* NaTlS3 (Cm): HSE06 with spin-orbit coupling calculated band-gap energy 1.72 eV
* yttrium scandium oxide Y₃ScO₆ (Ia3̄): DD-RSH-CAM with spin-orbit coupling calculated band-gap energy 6.71 eV
* NiAs-type vanadium phosphide: r2SCAN+rVV10 calculated band-gap energy 0.00 eV
* Zn₁₆Si₁₅CAs₁₆P₁₆ (C2): r2SCANh calculated band-gap energy 1.85 eV
* Ba₃Sb₂O (Pbam): G0W0 with spin-orbit coupling calculated band-gap energy 1.19 eV
* VZn6 (R-3): r2SCAN+rVV10 calculated band-gap energy 0.00 eV
* barium iridium vanadium oxide Ba₅Ir₄VO₁₈ (P1): DFT-HSE06 calculated band-gap energy 1.33 eV
* Zr7SiO16 (P1): DFT-HSE06 calculated band-gap energy 5.63 eV
* NSF₃ (Pnma): HSE06+D3 calculated band-gap energy 6.37 eV
* CdAlSbSe (I2₁2₁2₁): DFT-HSE06 calculated band-gap energy 1.34 eV
* calcium cadmium antimonide Ca₂CdSb₂ (Pnma): G0W0 with spin-orbit coupling calculated band-gap energy 1.13 eV
* Mg2ZnAs2 (P3m1), start: HSE06: G₀W₀@HSE06 with spin-orbit coupling calculated band-gap energy 1.45 eV
* Mg₄Mn₅Te₃O₁₈ (P1̄): DFT-HSE06 calculated band-gap energy 3.01 eV
* bulk Janus 2H-molybdenum sulfide selenide: DFT-HSE06 calculated band-gap energy 1.32 eV [lab value: MoSeS (P3m1): optical gap = 1.68 eV (film, 1 layer, photoluminescence)]
* strontium tin oxide Sr₃Sn₂O₇ (I4/mmm): DFT-HSE06 calculated band-gap energy 3.90 eV
* LiLaO2 (P21/c): DFT-r2SCAN calculated band-gap energy 4.25 eV
* hafnium titanium carbide HfTi₅C₅ (C2/m): DFT-r2SCAN calculated band-gap energy 0.00 eV
* TbDy (P-6m2): DFT-r2SCAN (remark: 4f levels left out) calculated band-gap energy 0.00 eV
* praseodymium chromium nitride Pr₂CrN₃ (Immm): r2SCAN+rVV10 (remark: 4f levels left out) calculated band-gap energy 0.00 eV
* Mg2CdTe3 (Cc): G0W0 with spin-orbit coupling calculated band-gap energy 2.97 eV
* neodymium titanium tin oxide Nd₄Ti₃SnO₁₄ (R3̄m): DFT-HSE06 (remark: 4f levels left out) calculated band-gap energy 4.72 eV
* FeSi26C27 (F-43m): DFT-HSE06 calculated band-gap energy 0.00 eV
* Hg2CdTe2S (Cmc21): G0W0 with spin-orbit coupling calculated band-gap energy 0.41 eV
* Ag16HfSi7S24 (P1): r2SCANh calculated band-gap energy 2.42 eV